Calculated properties

According to r2SCAN50, AsOF (P21) has a computed band gap of 7.82 eV.
According to DD-RSH-CAM, AgAlGeO$_{4}$ (I-4) has a computed band gap of 5.86 eV.
At the rev-vdW-DF2 level, Mo3Ru5 (P-6m2) (remark: doubtful: it includes the strain energy of another functional's geometry) shows an energy of formation of 0.05 eV per atom.
At the HSE06 level, Ca$_{3}$Mg$_{2}$Cu$_{2}$P$_{4}$ (calcium magnesium copper phosphide) (P-3m1) shows an elastic constant C13 of 31.22 GPa, an elastic constant C33 of 104.7 GPa, an elastic constant C44 of 45.91 GPa, a Poisson's ratio (Hill average) of 0.208, a longitudinal speed of sound in a polycrystal of 6.469 km/s and a transverse speed of sound in a polycrystal of 3.928 km/s.
According to PBEsol, In4GaAs2Sb3 (R3m) has an energy of formation of -0.11 eV per atom.
At the HSE06 level, intermetallic PtCo$_{4}$Pd (P2/m) shows a computed band gap of 0.00 eV.
At the SG4 level, L12 Pd$_{3}$Sn (under biaxial strain of -0.75% in the (111) plane) (remark: without LO-TO splitting) shows a top optical phonon of 217 cm⁻¹.
According to PBEsol, As$_{2}$SO$_{6}$ (C2/c) has an elastic Debye temperature of 195.9 K.
According to v2-sregTM, 8H-SiC (uniaxial strain ∥ [0001]: +1.5%) has a computed smallest direct gap of 2.914 eV. As measured, unstrained SiC (cubic, F-43m) has a smallest direct gap of 6.0 eV (300 K).
At the TASK level, InPO$_{4}$ (Cmmm) (shear strain of +3.6% between the [010] and [100] directions) shows a computed band gap of 2.95 eV. In experiments on unstrained InPO4 (orthorhombic, Cmcm), the band gap is 4.5 eV.
According to r2SCAN+D3(BJ)-ATM, Ba$_{2}$GaTaO$_{6}$ (barium gallium tantalum oxide) (Fm-3m) has a mean electron mass of 1.22 electron masses.
According to MACE-MPA-0 (machine-learned potential), corundum V$_{2}$O$_{3}$ (R-3c) (under biaxial strain of -1% in the (10-10) plane) has an energy relative to the unstrained cell of 1.555 meV/atom and a mean in-plane stress, positive in tension of -2.354 GPa.
According to r2SCAN, NaCdP (sodium cadmium phosphide) (P6$_{3}$/mmc) has a density of 4.079 g/cm³, a mean distance to the nearest neighbour of 2.762 Å, a lattice constant a of 4.360 Å, a lattice constant c of 8.228 Å and a mean distance from the Na site to its 12 nearest neighbours of 3.251 Å.
According to MACE-MPA-0 (machine-learned potential), intermetallic Mn$_{4}$Fe$_{3}$Ni (P4/mmm) has an elastic constant C44 of 137.2 GPa, a Poisson's ratio (Hill average) of 0.241, a longitudinal speed of sound in a polycrystal of 5.308 km/s, a transverse speed of sound in a polycrystal of 3.099 km/s and an elastic Debye temperature of 451.7 K.
According to SOGGA, rutile GeO$_{2}$ (P4$_{2}$/mnm) has a volume of 9.4 Å³ per atom. As measured, it has a volume of 9.26 Å³/atom (diffraction).
According to PBEsol, Gd$_{2}$La$_{2}$O$_{3}$N (Pm) has a volume of 15.5 Å³ per atom.
At the MACE-MPA-0 (machine-learned potential) level, orthorhombic perovskite MgGeO$_{3}$ (remark: without LO-TO splitting) shows a top optical phonon of 708 cm⁻¹. Experimentally, MgGeO3 (R-3) has a highest zone-centre phonon of 722 cm⁻¹ (powder, Raman and infrared spectroscopy).
At the r2SCAN level, Cs2ThCl4IBr (Cm) shows a mean electronic relative permittivity of 2.869 and a long-wavelength refractive index (mean over directions) of 1.694.
According to MACE-MPA-0 (machine-learned potential), intermetallic Ti$_{4}$RhCu$_{3}$ (P4mm) has an energy of formation of -0.26 eV per atom.
At the PBEsol level, intermetallic VRhZn (P4/nmm) shows a lowest optical phonon at the zone centre (negative if imaginary) of 102.1 cm⁻¹.
According to PBEsol, Rb$_{3}$AgI$_{2}$ (rubidium silver iodide) (Immm) has an energy of formation of -0.99 eV per atom.
At the mBJ level, KMg$_{4}$PAs$_{2}$ (P4/mmm) (remark: doubtful) shows a hole mass (harmonic mean over directions) of 0.763 m_e.
According to HSEsol, Hg2Cd2SeTe3 (Amm2) has a computed band gap of 0.31 eV.
According to r2SCAN, V4Ni (C2/m) (+1.5% biaxial strain in the (001) plane) has a volume of 12.8 Å³ per atom.
At the r2SCAN level, BaCaLa$_{2}$O$_{5}$ (barium calcium lanthanum oxide) (Immm) (remark: without LO-TO splitting) shows a top optical phonon of 685 cm⁻¹.
According to PBEsol, intermetallic SrAlLaIn (P4mm) (remark: without LO-TO splitting) has a top optical phonon of 187 cm⁻¹.
According to B1WC, TiSn2S3Se3 (P3m1) (on the lattice of ZrSn2S3Se3) has a computed smallest direct gap of 1.221 eV.
At the MACE-MPA-0+D3(BJ) (machine-learned potential) level, Zn$_{6}$SeTe$_{5}$ (R3) shows a bulk modulus of 52 GPa.
According to DD-r2SCANH, NaGeH$_{3}$ (R3m) has a computed smallest direct gap of 3.975 eV.
At the PBEsol level, Mn$_{7}$S$_{3}$Te$_{4}$ (Imm2) (using the Zn$_{7}$S$_{3}$Te$_{4}$ cell parameters) (remark: without LO-TO splitting) shows a top optical phonon of 324 cm⁻¹.
At the PBEsol level, intermetallic Ir$_{2}$PtCuAl$_{2}$ (C2) shows a resistivity at 300 K of 11.2 μΩ cm.
At the r2SCAN level, Ta3HfV2C6 (P4mm) shows a density of 11.57 g/cm³, a mean distance to the nearest neighbour of 2.122 Å, a lattice constant a of 3.127 Å, a lattice constant c of 13.15 Å and a mean distance from the Hf site to its 6 nearest neighbours of 2.231 Å.